Simulation summary

CdZnSi2O6 (No. 146) by PBE+D3(BJ) -> calculated band gap 3.0 eV
Cd2AlNbS6 (R3), +1.5% biaxial strain in the (11-20) plane, other dimensions held by DFT (PBE) -> energy relative to the unstrained cell 3.012 meV/atom, mean in-plane stress, positive in tension 1.615 GPa
sodium peroxide (NaO) (No. 123) by r2SCAN meta-GGA -> density 3.170 g/cm³, mean distance to the nearest neighbour 2.240 Å, lattice constant a 3.020 Å, lattice constant c 2.240 Å, shortest distance from Na to another atom 2.240 Å; vs measured: NaO (P-62m): density = 2.55 g/cm³ (293 K)
TiNb2TaC4 (No. 10) by DFT (PBE) -> formation energy -0.7 eV/atom
Hf2ZrTiO8 (No. 8), ε_biax = -3% in the (010) plane, all other strains zero by DFT (PBE) -> mean electron effective mass 0.88 m_e
Al2PAs (No. 160), under 2 GPa by DFT (PBEsol) -> volume 21 Å³/atom
BAl3C3 (P63/mmc) by PW91 (remark: doubtful: it includes the strain energy of another functional's geometry) -> formation energy 0.6 eV/atom
4H-Cu (P63/mmc), +1.5% uniaxial strain along [11-20], other dimensions held by EAM (force field) -> lowest optical phonon at the zone centre (negative if imaginary) 74.76 cm⁻¹
InN (F-43m) by DFT (PBE) -> transverse speed of sound in a polycrystal 2.807 km/s, elastic Debye temperature 371.2 K; vs measured: InN (P63mc): Debye temperature = 660 K (calorimetric, fit over narrow temperature range, heat capacity Debye fit)
2H-copper indium oxide by DFT (PBEsol) -> formation energy -1.2 eV/atom
indium monosulfide (InS), ultrathin sheet, uniaxial strain of +0.75% in the sheet plane, transverse to the shortest primitive vector by DFT (PBEsol) -> ionization energy 6.3 eV
nickel monoboride (NiB) (No. 194), +2% (0001) biaxial strain by PET-OMat-S (machine-learned potential) (remark: without LO-TO splitting) -> highest zone-center phonon frequency 1189 cm-1
AgCd2GaS4 (No. 31) by r2SCAN meta-GGA -> volume 23 Å³/atom; vs measured: volume = 23.30 Å³/atom (293 K, diffraction)
molybdenum monocarbide (MoC) (No. 194), with the lattice vectors of MoN by vdW-DF2 -> density of states within about 0.2 eV of the Fermi level 0.342 states/eV per atom
titanium orthosilicate (TiSiO4) (No. 5) by RPBE (remark: doubtful) -> mean electron effective mass 6.40 m_e
ScInN2 (No. 166), under 2 GPa by SevenNet-l3i5 (machine-learned potential) -> volume 12 Å³/atom
SnGe (No. 3) by DFT (PBE) -> volume 25 Å³/atom
body-centered cubic niobium, ε_biax = +1.5% in the (001) plane, all other strains zero by DFT (PBEsol) -> mean distance to the nearest neighbour 2.860 Å, shortest distance from Nb to its first shell of neighbours 2.860 Å, longest distance from Nb to its first shell of neighbours 2.860 Å
Ag2Tl2AsCl (Pmn21), +2% uniaxial strain along [001] by DFT (PBE) -> density of states within about 0.4 eV of the Fermi level 0.130 states/eV per atom, energy relative to the unstrained cell 0.020 meV/atom, uniaxial stress, positive in tension 0.210 GPa
copper cobalt tin sulfide (Cu2CoSnS4) (No. 42) by mBJ -> net magnetic moment 0.0 μB/atom
SnCSi2O8 (Imm2) by mBJ -> calculated smallest direct gap 4.096 eV
Ga3AlP3As (Cm), -1.5% biaxial strain in the (001) plane by HSE06@PBE -> calculated band gap 2.1 eV
Ga2Al2PN3 (Amm2), Amm2 order by DFT (PBE) -> volume 13 Å³/atom
B2NP (No. 156) by r2SCAN meta-GGA -> mean electron effective mass 0.41 m_e
LuNbO4 (P-4m2) by HSE06 hybrid DFT -> calculated band gap 3.0 eV
SiGeO4 (No. 65) by DFT (PBE) -> static dielectric constant 13
B3Al5N8 (No. 6) by DFT (PBEsol) (remark: without LO-TO splitting) -> highest zone-center phonon frequency 986 cm-1
potassium chromate (K2CrO4) (No. 63) by DFT (PBEsol) -> calculated smallest direct gap 3.127 eV
WMoO6 (Pmm2) by SevenNet-l3i5 (machine-learned potential) -> volume 15 Å³/atom
Cr4VN5 (No. 166) by DFT (PBEsol) -> density 6.473 g/cm³, mean distance to the nearest neighbour 2.025 Å, lattice constant a 2.906 Å, lattice constant c 34.61 Å, mean distance from the Cr site to its 6 nearest neighbours 2.035 Å
GeBi2Se2Te2 (R3m) by rVV10 -> formation energy -0.3 eV/atom
Nb2HfN3 (No. 12) by r2SCAN meta-GGA -> density of states within about 0.4 eV of the Fermi level 0.353 states/eV per atom